Calculated properties

With DFT (PBE), we obtain for Lu2Si2O7 (space group C2/m) an atomic volume of 12.9 Å³ per atom. Measurements on Lu2Si2O7 (C2/m) find a volume of 12.51 Å³/atom (293 K, diffraction).

With DFT (r2SCAN), we obtain for NaNi$_2$O$_4$ (sodium nickel oxide) (space group P2/m) a density of 4.47 g/cm3, an energy relative to competing phases of 19 meV/atom and a cohesion energy of 4.36 eV per atom.

With r2SCAN+rVV10, we obtain for SrBi3 (space group Pm-3m) a density of 9.39 g/cm3, a cohesion energy of 2.91 eV per atom and a density of states at the Fermi energy of 0.418 per eV per atom.

With DFT (r2SCAN), we obtain for BaCuSe2 (space group P4/nmm) a density of 5.61 g/cm3, an energy relative to competing phases of 199 meV/atom, a cohesion energy of 3.85 eV per atom and a density of states at the Fermi energy of 0.65 per eV per atom.

With DFT (r2SCAN), we obtain for Mn$_2$Rh$_3$As (manganese rhodium arsenide) (space group P$\bar{3}$m1) a density of 9.72 g/cm3, a cohesion energy of 4.73 eV per atom and a density of states at the Fermi energy of 0.31 per eV per atom.

With DFT (PBE), we obtain for AgRuO$_3$ (silver ruthenium oxide) (space group R$\bar{3}$c) a magnetization M of 0.00 Bohr magnetons per atom.

With r2SCAN+U, we obtain for NaCdMoF6 (space group P-31c) a density of 4.45 g/cm3 and an energy relative to competing phases of 35 meV/atom.

With PBE+U, we obtain for La$_2$NiO$_4$ (lanthanum nickel oxide) (space group Cmce) a highest magnetic moment on any atom of 1.64 μ_B, a saturation magnetic polarisation J$_s$ of 0.00 T and a ferromagnetic stabilization energy relative to the lowest competing magnetic order of -86 meV per magnetic atom. Measurements on it find an ordered moment of 1.7 μB (for Ni, roughly, by neutron diffraction).